Formula  Symmetry  Case  Method  Remark  Result  lab value
K2Ag2SeTe  P-6m2  -  GGA-PBEsol  without LO-TO splitting  top zone-centre optical mode 169 cm⁻¹  -
ordered Hg0.8Cd0.2Se0.4Te0.6  Imm2  biaxial ε_∥ = -1%, (010) plane  GGA-PBEsol  -  energy relative to the unstrained structure 1.404 meV per atom; mean in-plane stress σ_∥ (positive = tensile) -0.706 GPa  -
SrCaI4  Cmmm  -  PET-MAD-S 1.6 (machine-learned potential)  -  average volume per atom 45.7 Å³ per atom  -
4H-SnS2  -  biaxial ε_∥ = +3%, (0001) plane  GW (G0W0@PBE)  -  calculated band gap 1.76 eV  unstrained SnS2 (4-layer polytype, P63mc): band gap = 2.22 eV (optical absorption)
TiHf2Te6  C2/m  -  rVV10  -  density of states N(E) averaged over approximately E_F ± 0.2 eV 0.364 states/eV per atom; G_Hill 18.80 GPa; Hill Young's modulus E_H 46.73 GPa; ν_H 0.243  -
Ag2TeI4  I4/m  biaxial ε_∥ = -0.8%, (100) plane  r²SCAN  without LO-TO splitting  top zone-centre optical mode 135 cm⁻¹  -
MoAs  P-6m2  -  rev-vdW-DF2  -  density of states N(E) averaged over approximately E_F ± 0.4 eV 0.482 states/eV per atom  -
Ag3Pt4  I4/mmm  -  r²SCAN  -  density of states N(E) averaged over approximately E_F ± 0.2 eV 0.906 states/eV per atom  -
infinite-layer SrCuO2  P4/mmm  -  SOGGA  -  lowest zone-center optical phonon frequency (negative if imaginary) 148.1 cm⁻¹  -
RhAgCs2Cl6  Fm-3m  -  HISS+SOC  -  calculated band gap 3.01 eV  -
AgHg2AlSe2S2  Cm  -  GGA-PBEsol  -  average volume per atom 24.5 Å³ per atom  -
rocksalt ZrN  -  biaxial ε_∥ = +3%, (111) plane  HSE06  -  density of states N(E) averaged over approximately E_F ± 0.2 eV 0.276 states/eV per atom; average v_F 11.85 10⁵ m/s  -
NaLi2MoF6  R-3  +3% uniaxial strain along [0001]  LC-ωPBE  without LO-TO splitting  top zone-centre optical mode 529 cm⁻¹  -
ordered Hg0.75Zn0.25S0.25Te0.75  R3m  -  LDA  doubtful: the gap is so narrow that the bands may be crossed or inverted  calculated band gap 0.05 eV  -
ordered Sn0.125Si0.875  Pmm2  under an applied pressure of 0.5 GPa  GGA-PBEsol  -  lowest zone-center optical phonon frequency (negative if imaginary) 72.87 cm⁻¹; mean phonon thermal conductivity κ_ph at a temperature of 300 K 34.58 W/mK; orientation-averaged phonon thermal conductivity at 300 K for isotopically pure material 37.00 W/mK  -
BaSrLi  I4mm  -  r²SCAN  -  e-ph resistivity at 300 K (I ∥ ab) 43.58 uOhm cm; phonon-limited electrical resistivity ρ_c at 300 K 46.86 uOhm cm; electron-phonon coupling strength λ 0.421; electron mean free path λ (300 K) 6.418 nm  -
SnGe4Si  Imm2  under an applied pressure of 3 GPa  OFR2  -  calculated lowest direct bandgap 0.219 eV  -
Fr2K6Te3Se  Fmm2  -  GGA-PBEsol  -  average volume per atom 46.4 Å³ per atom  -
Al5P4As  I-4m2  -  MS-B86bl  doubtful  m_e* 0.35 m₀  -
Hf2ScN3  P-3m1  -  PET-MAD-S 1.6 (machine-learned potential)  -  lowest zone-center optical phonon frequency (negative if imaginary) 107.3 cm⁻¹  -
Rb3CO3F  P63/m  -  GGA-PBEsol  -  C11 53.56 GPa; C12 16.84 GPa; C13 12.07 GPa; C33 27.69 GPa; C44 -0.58 GPa; frequency of the highest optical mode at Γ in the computed cell 1387 cm⁻¹  -
GaAlN2  Pmmn  +1.5% shear strain between [010] and [001]  GGA-PBEsol  -  lowest zone-center optical phonon frequency (negative if imaginary) 151.6 cm⁻¹; mean phonon thermal conductivity κ_ph at a temperature of 300 K 16.12 W/mK; orientation-averaged phonon thermal conductivity at 300 K for isotopically pure material 16.21 W/mK  -
ordered Mg0.5Zn0.5Te  I-42d  -  SG4  -  average volume per atom 30.5 Å³ per atom  -
In2YCsI4Br2  P1  under uniaxial strain of +1% in the [001] direction  r²SCAN  without LO-TO splitting  top zone-centre optical mode 176 cm⁻¹  -
ordered LaAs0.75Sb0.25  Cmmm  -  PET-OMAD-S (machine-learned potential)  -  B_0 62 GPa  -
SnGe4Pb  Imm2  under an applied pressure of 3 GPa  SCAN  -  density of states N(E) averaged over approximately E_F ± 0.2 eV 0.131 states/eV per atom  -
SrCoO6Br  P312  -0.5% uniaxial strain along [0001]  GGA-PBEsol  -  calculated band gap 0.72 eV  -
ordered Sc0.5Al0.5N  Amm2  -  GGA-PBEsol  -  average volume per atom 9.9 Å³ per atom  -
Hg2Cd4STe5  P3m1  biaxial ε_∥ = -1%, (0001) plane  Stillinger-Weber (force field)  -  energy relative to the unstrained structure 1.728 meV per atom; mean in-plane stress σ_∥ (positive = tensile) -0.868 GPa  -
SiO2  P21  under an applied pressure of 8 GPa  r²SCAN  without LO-TO splitting  top zone-centre optical mode 1291 cm⁻¹  SiO2 (P42/mnm) at ambient pressure: highest zone-centre phonon = 966.2 cm⁻¹ (Raman)
CdSrSSe  R3m  -  r2SCAN+D3(BJ)-ATM  without LO-TO splitting  top zone-centre optical mode 227 cm⁻¹  -
SnLi2N2  P-3m1  -  r²SCAN  -  mean clamped-ion dielectric constant 5.720; polarization-averaged long-wavelength refractive index 2.392; double refraction (n_e − n_o) -0.301  -